delafossite AgAlO2 [R-3m] was studied in HSE12, where its calculated band gap equals 3.32 eV. In the lab, it shows an optical gap of 3.6 eV (powder, diffuse reflectance).
Rb2GeF2Cl4 [C2/m] was studied in HSE, where its formation enthalpy equals -1.93 eV per atom.
alpha-LiFeO2-type InLiO2 was studied in r²SCAN, where its formation enthalpy equals -1.99 eV per atom.
the Rh-Sn compound Rh5Sn3 [Cmmm] was studied in PET-OMat-S (machine-learned potential) (remark: without LO-TO splitting), where its highest optical phonon frequency at Γ equals 237 cm-1.
Within vdW-DF3-opt1, MoIr [P4/mmm] is found to have a near-Fermi-level density of states (DOS, window half-width ≈ 0.2 eV) of 0.524 states/eV per atom and a mean magnitude of the group velocity on the Fermi surface of 7.368 10⁵ m/s.
Within r²SCAN, the Ta-Pt-Zn compound TaPtZn2 [P4mm] is found to have a resistivity ρ at 300 K of 18.3 μΩ·cm.
Within r²SCAN, ordered AlP0.5As0.5 [Pmn21] is found to have an atomic volume of 21.7 Å³/atom.
Within r²SCAN+D3(BJ), the Ti-Mo-Pd-Al compound Ti3Mo3PdAl [R3] is found to have an atomic volume of 15.3 Å³/atom.
WReSSe3 [Pmn21] was studied in HISS, where its near-Fermi-level density of states (DOS, window half-width ≈ 0.4 eV) equals 0.290 states/eV per atom.
Within WC, WAl3 [P4/mmm] (remark: doubtful) is found to have a near-Fermi-level density of states (DOS, window half-width ≈ 0.2 eV) of 0.494 states/eV per atom and a mean magnitude of the group velocity on the Fermi surface of 5.795 10⁵ m/s.
Ga5N2AsSb2 [R3m] was studied in r²SCAN, where its calculated band gap equals 0.00 eV.
Within r²SCAN, PtBiTe [Pmn21] (+0.8% uniaxial strain along [001]) (remark: without LO-TO splitting) is found to have a highest optical phonon frequency at Γ of 156 cm-1.
Within r²SCAN, yttrium gallium selenide (Y3GaSe2) [Immm] (-1% biaxial strain in the (001) plane) (remark: without LO-TO splitting) is found to have a highest optical phonon frequency at Γ of 208 cm-1.
Within DD-RSH-CAM, ScClI2 [C2/m] is found to have a calculated band gap of 4.47 eV.
ordered Sc0.25Al0.75N [P3m1] (+1% biaxial strain in the (0001) plane, other dimensions held) was studied in LDA, where its strain energy equals 3.008 meV/atom and its mean in-plane stress σ∥ (positive = tensile) equals 4.409 GPa.
Within HSE, Cd4Mg2TeSSe4 [C2/m] (-0.75% biaxial strain in the (001) plane) is found to have a calculated minimum direct band gap of 0.446 eV, a strain energy of 0.959 meV/atom and a mean in-plane stress σ∥ (positive = tensile) of -0.915 GPa.
rhombohedral Bi2Te3 [R-3m] was studied in rVV10 (remark: doubtful), where its c-axis phonon thermal conductivity κph at T = 300 K equals 0.819 W/m-K. Experimentally, it has a thermal conductivity of 0.007 W/(cm K) (along c, 298 K).
Within optPBE-vdW, Mg2ZrSO3 [Cm] (remark: doubtful) is found to have an orientationally averaged effective hole mass (harmonic average) of 0.795 m0.
In4NP2As [Cm] was studied in mBEEF, where its formation enthalpy equals -0.13 eV per atom.
ordered Sc0.5Ga0.5N [P4/nmm] was studied in r²SCAN+D3(BJ), where its formation enthalpy equals -1.24 eV per atom.
calcium zinc tungsten oxide (CaZnW2O8) [I-4] was studied in r²SCAN, where its highest Γ-point phonon frequency of the simulation cell equals 914.4 cm-1.
Within LDA, h-BN-type ZnO is found to have a calculated band gap of 1.03 eV. As measured, ZnO (hexagonal (C6v)) has a band gap of 3.44 eV (single crystal, direct).
ZnSiN2 [I-42d] was studied in GW (G₀W₀@r²SCAN), where its calculated band gap equals 4.81 eV.
Within HSE12, SnGeO2 [P4mm] (-1.5% biaxial strain in the (001) plane) is found to have a calculated minimum direct band gap of 3.023 eV.